With HSE06, we obtain for ordered Sc0.25Ga0.5Al0.25N (I-4, No. 82) (in the ScIn2AlN4 lattice) a computed E_g of 3.32 eV. Calculations on SnSi7 (Pmm2) (at 0.5 GPa) with LAK yield a computed E_g of 0.79 eV. Calculations on ScGaAl2N4 (Pmm2) (+3% biaxial strain in the (001) plane) with DSH yield a computed E_g of 4.37 eV. Calculations on MgAg2SiTe4 (I-42m) (-2% biaxial strain in the (100) plane) with HSE06 yield a computed E_g of 1.37 eV. Calculations on In4 Ni1 (Pm-3m, No. 221) with SCAN yield a computed E_g of 0.00 eV. With revTPSS, we obtain for Ca2 Po1 Te1 (P4/mmm, No. 123) a computed E_g of 1.51 eV. With HSE06+D3(BJ), we obtain for SrBi2O4 (R-3m) (+3% uniaxial strain along [11-20]) a computed E_g of 3.08 eV. With HSEsol, we obtain for Co1 Pt8 (I4/mmm, No. 139) (under an applied pressure of 5 GPa) a computed E_g of 0.00 eV. With r²SCAN+SOC, we obtain for BaLaPd2P2 (P-3m1) (at 1.5 GPa) a computed E_g of 0.00 eV. Calculations on Br2 Cl1 Rb3 (Immm, No. 71) with DD-RSH-CAM yield a computed E_g of 7.87 eV. With r2SCAN, we obtain for Sn1 Ti1 Zn2 (P4/mmm, No. 123) a computed E_g of 0.00 eV. With TASK, we obtain for cassiterite (SnO2) a computed E_g of 2.80 eV. Measurements on it find a band gap of 3.5 eV (approximate). With HSE06+D3, we obtain for C1 S2 (Cmce, No. 64) (under an applied pressure of 1.5 GPa) a computed E_g of 3.72 eV. Calculations on Nb1 S2 (R-3m, No. 166) (-1.5% biaxial (0001) strain at constant perpendicular cell length) with r²SCAN+D3(BJ) yield a computed E_g of 0.00 eV. As measured, unstrained Nb1 S2 (phase not stated) has a band gap of 0 eV (a metal, no gap). With EV93, we obtain for wurtzite ZnS (uniaxial strain ∥ [1-100]: -1.5%) a computed E_g of 2.89 eV. Measurements on unstrained ZnS (2H, P63mc) find a band gap of 3.91 eV (2 K, gap at Gamma). With LDA, we obtain for ordered AgBr0.2I0.8 (I4/mmm, No. 139) (in the Na5BrI4 lattice) a computed E_g of 0.56 eV. Calculations on Cd3ZnS3Te (P3m1) (-3% biaxial strain in the (0001) plane) with BEEF-vdW yield a computed E_g of 0.00 eV. With OFR2, we obtain for B1 Pt1 Rh2 Sc1 (P4/mmm, No. 123) a computed E_g of 0.00 eV. With HSE06+D3, we obtain for HfW2O8 (P-3m1) (+1.6% biaxial strain in the (0001) plane, other dimensions held) a computed E_g of 5.24 eV. With HSE06, we obtain for cristobalite-type PNO (I2_12_12_1, No. 24) (uniaxial strain ∥ [100]: +1.6%) a computed E_g of 6.77 eV. With BLYP, we obtain for ordered Hg0.25Zn0.75Se0.5Te0.5 (P3m1, No. 156) (uniaxial strain ∥ [11-20]: -1.5%) a computed E_g of 0.00 eV. With HSE06, we obtain for Ag1 Lu1 Se3 Sr1 (C2/m, No. 12) a computed E_g of 1.62 eV. With OFR2, we obtain for C49 ZrSi2 (-2% biaxial strain parallel to (001)) a computed E_g of 0.00 eV. Experimentally, unstrained ZrSi2 (Cmcm) has a band gap of 0 eV (metallic, no gap). Calculations on Cs2PdS2 (Immm) with r2SCAN yield a computed E_g of 1.28 eV. With HSE06, we obtain for MgCdZn4Te6 (P3m1) a computed E_g of 1.88 eV. With HSE12s, we obtain for Co2RuSn (Fm-3m) a computed E_g of 0.00 eV. With MS2, we obtain for YPt2Cu (P4/mmm) a computed E_g of 0.00 eV. With revTPSS, we obtain for B2 NiAl (Pm-3m) (+1% uniaxial strain along [110]) a computed E_g of 0.00 eV. As measured, unstrained NiAl (CsCl structure, Pm-3m) has a band gap of 0 eV (metallic, no gap). Calculations on Mo1 N1 Ti1 (Imma, No. 74) with HSEsol yield a computed E_g of 0.00 eV. With r2SCAN, we obtain for Cd3HgZn3Te7 (R3m) a computed E_g of 0.72 eV. Calculations on Al1 Ru1 (P4/mmm, No. 123) with HSE03 yield a computed E_g of 0.00 eV. Experiment gives Al1 Ru1 (Pm-3m) a band gap of 0 eV (metallic, no gap). With GW (G0W0 from r²SCAN), we obtain for Cd2 Sn1 Te5 Zn2 (R3m, No. 160) a computed E_g of 1.35 eV.